Computed values

CeSn3 in Pm-3m, cubic; vdW-DF-cx; V/N 25.2 Å^3/atom [experiment: volume = 26.14 Å³/atom (diffraction)]
Re2O7 in P212121; vdW-DF3-opt2; V/N 14.3 Å^3/atom [experiment: volume = 14.38 Å³/atom (diffraction)]
cubic Laves phase TaCo2; r²SCAN; V/N 12.8 Å^3/atom [experiment: volume = 12.59 Å³/atom (diffraction)]
copper aluminate (CuAl2O4) in Fd-3m, cubic; RPBE; V/N 10.0 Å^3/atom [experiment: volume = 9.40 Å³/atom (diffraction)]
zircon-type neodymium vanadate; DFT-LDA; V/N 13.9 Å^3/atom [experiment: volume = 14.39 Å³/atom (diffraction)]
EuCdGeSe4 in Ama2; r2SCAN+rVV10; V/N 26.8 Å^3/atom
cubic sodium chlorate; revPBE+D3; V/N 14.6 Å^3/atom [experiment: volume = 14.12 Å³/atom (diffraction)]
covellite copper(II) sulfide; BEEF-vdW; V/N 17.8 Å^3/atom [experiment: volume = 17.01 Å³/atom (diffraction)]
famatinite-type Cu3SbSe4; r²SCAN; V/N 22.6 Å^3/atom [experiment: volume = 22.59 Å³/atom (diffraction)]
PbCuAsS3 in Pmn2_1, orthorhombic; BLYP; V/N 26.9 Å^3/atom [experiment: volume = 22.49 Å³/atom (diffraction)]
tetraberyllium boride (Be4B) in P4/nmm, tetragonal; SCAN; V/N 7.8 Å^3/atom [experiment: volume = 8.00 Å³/atom (diffraction)]
Ca4Al6WO16 in I-43m; rev-vdW-DF2; V/N 15.4 Å^3/atom [experiment: volume = 14.85 Å³/atom (diffraction)]
TiBe12 in I4/mmm; PBEsol, at 300 K with vibrations, on the crystal relaxed again in that; V/N 8.6 Å^3/atom
Ba2GaSe4 in P2_1/c, monoclinic; HSEsol; V/N 29.9 Å^3/atom
ilmenite FeTiO3 in R-3; r2SCAN+D3; V/N 10.2 Å^3/atom [experiment: volume = 10.53 Å³/atom (diffraction)]
sulvanite-type copper niobium selenide; GGA-PBEsol; V/N 21.9 Å^3/atom